Crystal; Space group; Case; Method; Remark; Result; lab value
LiGaO2; I-42d; -; GGA-PBEsol; -; "lowest optical-branch frequency at the BZ center (negative for an imaginary mode) 204.2 cm-1; ε∞ (isotropic average) 3.382; direction-averaged n(0) 1.839; optical birefringence (extraordinary minus ordinary) 0.051"; LiGaO2 (Pna21): electronic permittivity = 3.05 (along a), refractive index = 1.7626 (single crystal, at 580 nm, middle principal value)
thortveitite-type Sc2Si2O7; -; (100) plane strained biaxially by +3%, remaining dimensions unchanged; PET-OMat-S (machine-learned potential); -; "E(ε) − E(0) 21.89 meV atom⁻¹; mean in-plane normal stress in the tension-positive convention 9.405 GPa"; -
YZnNiGe2; I-4m2; -; GGA-PBEsol; -; V/N 16.4 Å³ per atom; -
ZrRhP; F-43m; -; GW (G0W0 from PBEsol); doubtful: the step to a band edge, which was taken from another method's bands, may not hold here; calculated electronic band gap 1.66 eV; -
BaSnBiTaO6; Cm; -; r²SCAN; -; V/N 16.2 Å³ per atom; -
HfCu4ZnAl2; P4/mmm; -; r²SCAN; -; DOS within ~0.2 eV of EF 0.300 states/eV per atom; -
BrCl; Cm; -; PET-OMat-S+D3(BJ) (machine-learned potential); -; largest normal-mode wavenumber at the simulation cell's Brillouin-zone center 333.9 cm-1; -
3R-LaCuO2; -; biaxial ε∥ = -1.2%, (0001) plane; DD-r2SCANH; -; calculated lowest direct bandgap 4.891 eV; -
In4AuCu; I422; -; HSE06; -; V/N 21.1 Å³ per atom; -
MgZrPd2; P4/mmm; -; SevenNet-l3i5 (machine-learned potential); -; E_f -0.65 eV per atom; -
PdAl4Si; R-3m; -; r²SCAN; -; ρλ along the c-axis 27.32 10⁻¹⁶ Ω m²; -
ordered In0.5Ga0.5S; P2_1/m; biaxial ε∥ = +0.8%, (010) plane; HSE06; -; "calculated lowest direct bandgap 2.025 eV; E(ε) − E(0) 0.356 meV atom⁻¹; mean in-plane normal stress in the tension-positive convention 0.235 GPa"; -
CsLuCdBr6; P312; -; HSE06; -; "volumetric mass density 4.046 g/cm³; average nearest-neighbor distance ⟨dNN⟩ 2.868 Å; a 7.226 Å; c 8.165 Å; ⟨dNN⟩ (Lu site, 6-fold coordination) 2.763 Å"; -
Rb2BaThSe4; P2/m; -; PET-OMat-S (machine-learned potential); -; V/N 36.5 Å³ per atom; -
AlVO4; F-43m; biaxial ε∥ = +1%, (001) plane; GGA-PBEsol; -; "E(ε) − E(0) 0.859 meV atom⁻¹; mean in-plane normal stress in the tension-positive convention 0.697 GPa"; -
ZnZr2N; R3m; -; PET-OMat-S (machine-learned potential); -; "isotropic shear modulus μ (Hill approximation) 57.56 GPa; VRH Young's modulus 146.7 GPa; elastic stiffness constant C11 213.7 GPa; elastic stiffness constant C12 76.82 GPa; elastic stiffness constant C13 59.19 GPa; elastic stiffness constant C33 168.2 GPa"; -
Fe9Al2Zn; P-3m1; -; GGA-PBEsol; -; "DOS within ~0.4 eV of EF 0.799 states/eV per atom; spin polarization P close to the Fermi level -9.71 %; isotropic shear modulus μ (Hill approximation) 54.52 GPa; VRH Young's modulus 147.8 GPa; largest normal-mode wavenumber at the simulation cell's Brillouin-zone center 379.6 cm-1; maximum atom-resolved spin moment 2.321 Bohr magnetons"; -
Nb5Sn; Cmmm; -; GGA-PBEsol; -; compression modulus 175 GPa; -
NaCuC2; P4/mmm; -; GGA-PBEsol; -; E_f 0.42 eV per atom; -
Cs4AuHCl2; P2/m; ε_[010] = +0.5%, uniaxial; r²SCAN; without LO-TO splitting; top zone-centre optical mode 417 cm-1; -
Pb2Se3; R-3m; -; LDA; -; V/N 25.6 Å³ per atom; -
Hg3SSe2; P3m1; ε_[11-20] = -0.8%, uniaxial; r²SCAN; -; "E(ε) − E(0) 0.178 meV atom⁻¹; uniaxial stress (+ tensile, − compressive) -0.273 GPa"; -
MoCu6Al; P4/mmm; -; HSE06; -; calculated electronic band gap 0.00 eV; -
zinc-blende SiGe; F-43m; -; HSE06; doubtful: it includes the strain energy of another functional's geometry; E_f 0.02 eV per atom; -
ordered Cs0.25Rb0.25K0.5CdAs; C2/m; -; optB88-vdW; -; E_f -0.51 eV per atom; -
ordered In0.4Ga0.4Al0.2Sb; I-4m2; -; r²SCAN; without LO-TO splitting; top zone-centre optical mode 320 cm-1; -
W2RuN; P-6m2; -; PET-OMat-S (machine-learned potential); -; lowest optical-branch frequency at the BZ center (negative for an imaginary mode) 96.18 cm-1; -
Hg4PbSe4Te; Imm2; -; r²SCAN; without LO-TO splitting; top zone-centre optical mode 159 cm-1; -
BaMgCu2; R-3m; using the BaMgAu2 cell parameters; HSE06; -; "DOS within ~0.2 eV of EF 0.467 states/eV per atom; average Fermi velocity 6.643 10⁵ m/s"; -
TaNb3CN3; P4mm; -; GGA-PBEsol; -; lowest optical-branch frequency at the BZ center (negative for an imaginary mode) 93.49 cm-1; -
SrRhO6I; P312; -; HSE06; -; calculated electronic band gap 3.29 eV; -
ordered HgS0.4Se0.2Te0.4; R3m; -; Stillinger-Weber (force field); -; "isotropic shear modulus μ (Hill approximation) 16.37 GPa; VRH Young's modulus 44.33 GPa; elastic stiffness constant C11 69.97 GPa; elastic stiffness constant C12 40.00 GPa; elastic stiffness constant C13 38.49 GPa; elastic stiffness constant C33 82.43 GPa"; -